Calculated properties

Al2YLaO6 (R32), +1.2% uniaxial strain along [11-20] by DFT (r2SCAN) (remark: doubtful: the cells may differ in a second way, such as a distortion that only some of them made, so their differences needn't come from the stated change) => electron effective mass 0.97 m_e
Mg2Sb2O7 (C2/m) by DFT (PBEsol) => electron effective mass 0.33 m_e
SrNa4Te2F2 (P4/mmm) by DFT-LDA => electron effective mass 0.33 m_e
orthorhombic lanthanum tantalate, +1.5% biaxial strain in the (001) plane by DFT (PBE) => electron effective mass 1.04 m_e
ordered InSe0.5S0.5 (P-6m2) by revPBE+D3(BJ) => electron effective mass 0.10 m_e
GaAlBN3 (Cm) by r²SCAN+D3(BJ) => electron effective mass 0.62 m_e
AlGa2N3 (P3m1), +2.25% shear strain between [1-100] and [0001] by DFT (PBE) => electron effective mass 0.19 m_e
Ga6ZnSiN8 (P-42m) by mBJ => electron effective mass 0.25 m_e
AuK2F5 (Cmcm) by PBE+D3(BJ) (remark: doubtful) => electron effective mass 6.30 m_e
ordered PbHf0.5Zr0.5O3 (R3m), +1% uniaxial strain along [11-20], other dimensions held by DFT (PBEsol) (remark: doubtful) => electron effective mass 0.35 m_e
ScSbSeTe2 (P21/m), -4.5% biaxial strain in the (001) plane, other dimensions held by DFT (PBEsol) => electron effective mass 0.63 m_e
ordered PbS0.4Se0.4Te0.2 (I-4m2) by DFT (PBE) (remark: doubtful) => electron effective mass 0.56 m_e
Rb4HgP2 (R-3m) by DFT-LDA => electron effective mass 0.27 m_e
Tl3SbS3 (R3m), +6.75% shear strain between [0001] and [1-100] by DFT (PBEsol) (remark: doubtful: the k-points may have missed a band edge, or a crossing of bands) => electron effective mass 0.26 m_e [experiment: unstrained Tl3SbS3 (R3m): electron mass = 0.12 m_e (10 K, from exciton line shapes in wavelength-modulated reflection)]
ZrGe2S2O4 (P1) by DFT (r2SCAN) (remark: doubtful) => electron effective mass 1.70 m_e
elpasolite (dipotassium sodium hexafluoroaluminate) by PBE+D3(BJ) => electron effective mass 0.54 m_e